First-principles data

compound & space group & measured & theory & remark & bulk elastic modulus [GPa] \\
\hline
ordered IrSi$_{0.25}$Ge$_{0.75}$ & R3, No. 146 & - & DFT (PBEsol) & - & 239 \\
Co5PtNi4 & P3m1 & - & EAM (force field) & - & 178 \\
B2 ScRu & - & - & PET-OMat-S (machine-learned potential) & - & 137 \\
Bi$_3$SbS$_6$ & R$\bar{3}$m, No. 166 & - & MACE-MPA-0+D3(BJ) (machine-learned potential) & - & 31 \\
ReSTe & R3m, No. 160 & - & DFT-LDA & - & 64 \\
hafnium chromium nitride (HfCrN$_2$) & P3m1, No. 156 & - & PET-OMat-S (machine-learned potential) & - & 131 \\
intermetallic LuHf$_2$Zr & Pmm2, No. 25 & - & DFT (PBEsol) & - & 91 \\
rock-salt TaC & Fm-3m & bulk modulus 283 GPa (rock salt, single crystal, from measured single-crystal elastic constants) & DFT-LDA & - & 361 \\
Cd$_2$Zn$_2$S$_3$Se & P3m1, No. 156 & - & DFT (PBEsol) & - & 64 \\
intermetallic Ti$_3$Cu$_2$Al$_2$ & I4mm, No. 107 & - & EAM (force field) & - & 75 \\
tungsten molybdenum oxide (W$_2$MoO$_9$) & P$\bar{3}$m1, No. 164 & - & SevenNet-l3i5 (machine-learned potential) & - & 213 \\
PdSi & P213 & - & MACE-MPA-0 (machine-learned potential) & - & 116 \\
alpha-cristobalite SiO2 & P41212 & bulk modulus 16.4 GPa (single crystal, Brillouin scattering) & SevenNet-l3i5 (machine-learned potential) & - & 16 \\
LaCu2AlO4 & C2/m & - & SevenNet-l3i5+D3(BJ) (machine-learned potential) & - & 118 \\
BaCrSb2 & I4/mmm & - & PET-OMat-S (machine-learned potential) & not the ground state & 35 \\
wurtzite Si$_{0.5}$Ge$_{0.5}$ & - & - & GFN1-xTB (tight binding) & - & 76 \\